MgHgTe2 (Pmn21), +1.5% uniaxial strain along [010]; HSE06; lattice parameter along the a axis: 4.619 Å; b-axis length: 9.317 Å; cell length c: 6.449 Å; density ρ: 5.745 g cm⁻³; ⟨d_NN⟩: 2.812 Å; minimum distance from Hg to its nearest neighbors: 2.840 Å
orthorhombic HfTi2CrN4 (Cmmm), +1% strain applied along the [010] axis; PBEsol; lattice parameter along the a axis: 5.911 Å; b-axis length: 8.563 Å; cell length c: 3.042 Å; density ρ: 8.244 g cm⁻³; ⟨d_NN⟩: 2.104 Å; minimum distance from Ti to its nearest neighbors: 2.121 Å
tetragonal InIr4Ca2Ge3 (P-4m2); r2SCAN; lattice parameter along the a axis: 4.208 Å; cell length c: 10.55 Å; density ρ: 10.50 g cm⁻³; ⟨d_NN⟩: 2.630 Å; minimum distance from Ca to its nearest neighbors: 3.207 Å; maximum first-shell Ca–neighbour separation r_max: 3.454 Å
tetragonal CoTa2 (I4/mcm), -3% strain applied along the [110] axis; r2SCAN; lattice parameter along the a axis: 6.052 Å; cell length c: 4.995 Å; density ρ: 15.29 g cm⁻³; ⟨d_NN⟩: 2.560 Å; minimum distance from Co to its nearest neighbors: 2.498 Å; maximum first-shell Co–neighbour separation r_max: 2.626 Å [experiment: unstrained CoTa2 (I4/mcm): a = 6.116, c = 4.969 Å (diffraction)]